DFT results

At the DFT (PBE) level, LiAg<sub>3</sub>Pd<sub>2</sub>H<sub>4</sub> in Amm2, no. 38 shows a volume of 11.4 Å³ per atom.

At the DFT (PBEsol) level, GdY<sub>5</sub> in Pm, no. 6 shows a volume of 31.2 Å³ per atom.

According to DFT (PBE), ScVC<sub>2</sub> in R-3m, no. 166 has a volume of 10.5 Å³ per atom.

According to DFT (PBEsol), NaLaTi<sub>2</sub>O<sub>6</sub> in P4/mmm, no. 123 has a volume of 11.5 Å³ per atom.

At the PET-OMat-S (machine-learned potential) level, Ge<sub>3</sub>N<sub>4</sub> in I-43d, no. 220 shows a volume of 11.6 Å³ per atom.

According to SevenNet-0+D3(BJ) (machine-learned potential), WSTe in R3m, no. 160 has a volume of 20.8 Å³ per atom.

According to DFT-LDA, ordered Al<sub>0.5</sub>In<sub>0.5</sub>GaS<sub>3</sub> in R3, no. 146 has a volume of 18.3 Å³ per atom.

According to PET-MAD-S 1.6+D3(BJ) (machine-learned potential), ordered W<sub>0.75</sub>Mo<sub>0.25</sub>SO in Cm, no. 8 has a volume of 14.9 Å³ per atom.

At the r2SCAN meta-GGA level, NaLuS2 in R-3m shows a volume of 21.6 Å³ per atom. In the lab, it shows a volume of 21.49 Å³/atom (293 K, diffraction).

According to PET-OMat-S (machine-learned potential), Sn<sub>2</sub>CGe in R3m, no. 160 has a volume of 22.8 Å³ per atom.

According to DFT (PBEsol), Ba<sub>4</sub>Pt<sub>2</sub>LiAuAs<sub>4</sub> in Imm2, no. 44 has a volume of 25.7 Å³ per atom.

At the DFT (PBEsol) level, Si<sub>2</sub>GeO<sub>6</sub> in C2, no. 5 shows a volume of 13.1 Å³ per atom.

At the r2SCAN meta-GGA level, MgSiO3 in R3c shows a volume of 8.4 Å³ per atom. Measurements on MgSiO3 (Pbca) find a volume of 10.42 Å³/atom (diffraction).

At the DFT (PBEsol) level, FeTeS in Pmn2<sub>1</sub>, no. 31 shows a volume of 16.6 Å³ per atom.

According to PET-OMat-S+D3(BJ) (machine-learned potential), HfPtS4 in C2/m has a volume of 20.0 Å³ per atom.

According to DFT-LDA, 2H-GaAs has a volume of 22.3 Å³ per atom. As measured, GaAs (F-43m) has a volume of 22.59 Å³/atom (diffraction).